DFT results

r2SCAN+rVV10 run on Sn3Al2PbAg2S8 [P2_1] finished: mean atomic volume = 23.6 A^3/atom
r2SCAN+rVV10 run on Cd2PdB2F14 [P-3] finished: mean atomic volume = 12.0 A^3/atom
r2SCAN+rVV10 run on γ-In2Se3 finished: mean atomic volume = 29.0 A^3/atom; vs observed: volume = 28.22 Å³/atom (diffraction)
r2SCAN+rVV10 run on In [Cmcm] finished: mean atomic volume = 26.0 A^3/atom; vs observed: In (I4/mmm): volume = 25.49 Å³/atom (diffraction)
r²SCAN run on SnMg3Li2P4 [P-42m] finished: mean atomic volume = 21.0 A^3/atom
r²SCAN run on MnZn15Ge16SbAs24P7 [P1] finished: mean atomic volume = 22.2 A^3/atom
r2SCAN+rVV10 run on VS [P6_3/mmc] finished: mean atomic volume = 15.5 A^3/atom; vs observed: volume = 14.21 Å³/atom (diffraction)
HSE06 run on Sn2TiO6 [P4_2/mnm] finished: mean atomic volume = 11.4 A^3/atom
r²SCAN run on GeTa4Mo4Se15 [Cm] finished: mean atomic volume = 22.6 A^3/atom
r2SCAN+D4 run on HfMo6S14Cl12 [R-3m] finished: mean atomic volume = 24.7 A^3/atom
r2SCAN+rVV10 run on SnCu2SrSe4 [Ama2] finished: mean atomic volume = 24.6 A^3/atom
r²SCAN run on RuSiAsP [Pnma] finished: mean atomic volume = 16.4 A^3/atom